Simulation summary

With DFT (r2SCAN), we obtain for intermetallic Ca₂Ag₃AlSn₄ (P4̄m2, #115) a volume of 24.1 A^3/atom.
With DFT (r2SCAN), we obtain for calcium yttrium copper sulfide (CaYCuS₃) (Pnma, #62) a volume of 20.6 A^3/atom.
With DFT (r2SCAN), we obtain for strontium lanthanum gallium germanide (SrLaGaGe) (Amm2, #38) a volume of 28.5 A^3/atom.
With r²SCAN+rVV10, we obtain for cesium vanadium arsenide (Cs₆VAs₄) (P6₃mc, #186) a volume of 40.8 A^3/atom.
With DFT (r2SCAN), we obtain for Ca2Ru2Si2C (C2/m) a volume of 17.3 A^3/atom.
With DFT (r2SCAN), we obtain for Y2Pd14B5 (I41/amd) a volume of 13.8 A^3/atom. Experiment gives Y2Pd14B5 (I41/amd) a volume of 14.13 Å³/atom (diffraction).
Calculations on Ca2Pd2Ga (C2/c) with DFT (r2SCAN) yield a volume of 21.3 A^3/atom.
Calculations on gold vanadium telluride (AuV₂Te₆) (C2/m, #12) with r²SCAN+rVV10 yield a volume of 26.5 A^3/atom.
With r²SCAN+rVV10, we obtain for Rb2Y2Se3S (P3m1) a volume of 29.3 A^3/atom.
Calculations on intermetallic MnPd₄Pt (Cmmm, #65) with DFT (r2SCAN) yield a volume of 14.9 A^3/atom.
Calculations on barium indium zirconium selenide (Ba₂InZrSe₅) (Cmc2₁, #36) with r²SCAN+rVV10 yield a volume of 28.7 A^3/atom.
Calculations on barium manganese zirconium oxide (Ba₂MnZrO₆) (Fm3̄m, #225) with r²SCAN+U yield a volume of 13.2 A^3/atom.
With r²SCAN+rVV10, we obtain for Bi₂RhS₄Cl (C2/m, #12) a volume of 22.1 A^3/atom.
Calculations on CsCdCmSe3 (Cmcm) with r²SCAN+rVV10 yield a volume of 31.9 A^3/atom.
With DFT (r2SCAN), we obtain for lanthanum manganese copper germanide (La₂MnCu₃Ge₄) (P4̄m2, #115) a volume of 18.6 A^3/atom.
With r²SCAN+rVV10, we obtain for NaTlPo (P4/nmm, #129) a volume of 33.4 A^3/atom.
Calculations on ordered Nb₅Sn₁.₅Ge₁.₅ (Fmm2, #42) with DFT (r2SCAN) yield a volume of 17.9 A^3/atom.
Calculations on CsHIF₇ (P1̄, #2) with DFT (r2SCAN) yield a volume of 16.6 A^3/atom. When it is measured, the volume is 16.32 Å³/atom (120 K, diffraction).
With DFT (r2SCAN), we obtain for AgIn4Ga (I4/mcm) a volume of 23.5 A^3/atom.
With DFT (r2SCAN), we obtain for ScB4 (P4/mbm) a volume of 9.4 A^3/atom.
With DFT (r2SCAN), we obtain for LiSrLaTeO₆ (F4̄3m, #216) a volume of 12.2 A^3/atom.
Calculations on scandium copper germanide (ScCuGe) (P6₃mc, #186) with DFT (r2SCAN) yield a volume of 16.3 A^3/atom.
Calculations on intermetallic Pd₄Au (Immm, #71) with DFT (r2SCAN) yield a volume of 15.5 A^3/atom.
Calculations on BaPdZrS3 (P21/m) with DFT (r2SCAN) yield a volume of 22.4 A^3/atom.